First-principles data

[r2SCAN+rVV10] Au3 S3 Y1 (space group C2/c): ΔEf = -0.90 eV per atom
[PBEsol+DMFT at 600 K] CaFe2O4-type NaRu2O4, double counting: following, bands: pbesol, kelvin: 600: spectral weight on magnetic ions normalised to the total at the poorer edge of the DMFT energy gap, assigned 0 if there is no gap or a broad band sets it = 0.00 %
[r²SCAN] F6 In1 Rh1 (space group R-3): volumetric mass density = 5.27 g/cc, energy relative to the most stable decomposition products = 19 meV atom⁻¹, cohesive energy Ec = 3.90 eV per atom
[r2SCAN+rVV10] Nb1 Ni3 Se5 (space group C2/m): ΔEf = -0.53 eV per atom
[HSE] calcite-type aluminum orthoborate: ΔEf = -2.83 eV per atom
[r2SCAN+rVV10] Cu3 Mn4 Te8 V1 (space group P-42m): atomic volume = 26.4 Å^3/atom
[r2SCAN+DMFT at 600 K with a fixed double counting, paramagnetic] C4 Hf1 Nb5 (space group C2/m): Eg (DMFT, paramagnetic) = 0.0 eV, m*/m_band (DMFT) = 1.08, electronic specific heat coefficient γ per formula unit from dynamical mean-field theory = 10.5 mJ/(mol K²), largest instantaneous local magnetic moment along one axis from DMFT = 1.69 μ_B, maximum single-axis long-lived local moment of the paramagnetic phase from DMFT = 0.08 μ_B
[r2SCAN+rVV10] Al5 Bi1 P4 (space group Pna21): ΔEf = -0.53 eV per atom
[r²SCAN] As2 Ba1 Hg2 O8 (space group C2/m): shear modulus μ = 17 GPa, elastic modulus = 46 GPa
[PBEsol+DMFT at 600 K with a fixed double counting] Cr3Co7Ga6 (space group P-4m2), double counting: fixed, kelvin: 600: spectral weight on magnetic ions normalised to the total at the poorer edge of the DMFT energy gap, assigned 0 if there is no gap or a broad band sets it = 0.00 %
[r2SCAN+rVV10] NbCrP3 (space group Cm): largest local moment = 2.19 μ_B, magnetisation μ0M = 0.00 T, modulus of the electron spin polarization P(EF) = 0.00 %, energy change from FM to the most stable non-FM ordering = -68 meV per magnetic atom
[r2SCAN+rVV10] Bi2B9S9 (space group P2/m): volumetric mass density = 4.09 g/cc, energy relative to the most stable decomposition products = 17 meV atom⁻¹, cohesive energy Ec = 4.90 eV per atom
[r²SCAN] NaFeO2 (sodium ferrite) (space group R3), (10-11) surface (remark: may be polar): surface formation energy = 0.81 J/m²
[r2SCAN+rVV10] SiTe (silicon monotelluride) (space group Cmc21): compression modulus = 28 GPa
[r²SCAN] Bi2 Pd1 Sr1 (space group Pmm2), spin polarisation off: ΔEf = -0.60 eV per atom
[r2SCAN+U] Mo1 O4 Zr1 (space group I41/amd): ΔEf = -2.90 eV per atom
[r2SCAN+rVV10] Ag1 Ge1 Si1 Te4 (space group C2/c): calculated bandgap = 0.28 eV
[r²SCAN] BaAl2S4 (barium thioaluminate) (space group I422): atomic volume = 25.8 Å^3/atom
[PBEsol+DMFT at 600 K with a fixed double counting, paramagnetic] V8BC13H13Se16 (space group P3), double counting: fixed, bands: pbesol, kelvin: 600: Eg (DMFT, paramagnetic) = 0.0 eV, m*/m_band (DMFT) = 1.67, electronic specific heat coefficient γ per formula unit from dynamical mean-field theory = 115.1 mJ/(mol K²), maximum single-axis long-lived local moment of the paramagnetic phase from DMFT = 0.76 μ_B, largest instantaneous local magnetic moment along one axis from DMFT = 1.96 μ_B
[r²SCAN] As1 Mn2 Na1 Pt1 (space group P4/nmm): total magnetic moment per atom = 0.00 μB/atom
[r²SCAN] Co1 Rh5 Zr2 (space group P4/mmm): total magnetic moment per atom = 0.00 μB/atom
[r²SCAN] Al2 Hf1 O7 Sr2 (space group P-421m): compression modulus = 92 GPa
[a learned potential, on a structure that the potential relaxed and DFT didn't] Hf1 Sc1 Se5 Y1 (space group Pnma): volume after relaxation with a machine-learning interatomic potential instead of DFT = 23.83 Å^3/atom, E_f (MLIP energy and geometry, not DFT-relaxed) = -1.813 eV per atom, MLIP energy above competing phases (MLIP-relaxed structure, no DFT relaxation) = 65 meV atom⁻¹
[r²SCAN] C1 Ga1 V3 (space group Cmcm): shear modulus μ = 93 GPa, elastic modulus = 240 GPa
[r2SCAN+U] Ni2ScNbO6 (space group R3): largest local moment = 1.68 μ_B, magnetisation μ0M = 0.00 T, energy change from FM to the most stable non-FM ordering = -14 meV per magnetic atom
[r2SCAN+U] Ge1 O5 Zn1 Zr1 (space group Pbam): ΔEf = -2.53 eV per atom
[r2SCAN+rVV10] AgInSe2 (silver indium selenide) (space group P3m1): atomic volume = 24.3 Å^3/atom [measured: AgInSe2 (I-42d): volume 27.00 Å³/atom (diffraction)]
[r²SCAN] Ti9C2O4 (space group P-3c1): total magnetic moment per atom = 0.00 μB/atom
[r²SCAN] N5 Nb1 W1 Zr1 (space group C2/m): total magnetic moment per atom = 0.00 μB/atom
[r2SCAN+rVV10] S4 Si1 Te1 (space group P1): total magnetic moment per atom = 0.00 μB/atom
[r²SCAN] Zn3Fe4S9 (space group P1): compression modulus = 38 GPa
[r²SCAN] Rh2Si3Bi (space group P2/m): ΔEf = -0.49 eV per atom